DFT results

r²SCAN gives KVN2 in Pbca, #61 a modulus of rigidity of 37 GPa and an E of 93 GPa.
PBEsol, with HSE06's band energies gives AgZn2AlO4 in I-42m, #121 (carriers: electrons) an acoustic-phonon resistivity share ρac/ρ for electrons (nearest 5%) of 15 % and a DOS effective mass m*d of electrons with HSE06 band energies of 0.30 m_e.
r²SCAN gives Sc2Zr3N4 in C2/m a formation energy of -1.83 eV atom⁻¹.
the study of doping limits (r2SCAN+rVV10, against HSE06's band edges) predicts that rock-salt BaTe in Fm-3m has a p-type Fermi-level pinning energy above the valence-band maximum of -0.41 eV and an n-type doping limit below the CBM of -1.388 eV.
the study of doping limits (r2SCAN+rVV10, against HSE06's band edges) gives K2BeGeTe4 in I-42m, #121 an n-type doping limit below the CBM of 0.17 eV and a p-type Fermi-level pinning energy above the valence-band maximum of 0.39 eV.
Experiment gives Ti2Cu3 (I4/mmm) a volume of 13.77 Å³/atom (diffraction). r²SCAN predicts that Ti2Cu3 in I4/mmm, #139 has a volume of 13.6 A^3/atom.
r²SCAN predicts that Pt5AlSb in P4/mmm, #123 has a volume of 16.7 A^3/atom.
HSE gives lithium calcium silicate in I-42m, #121 a calculated band gap of 7.22 eV.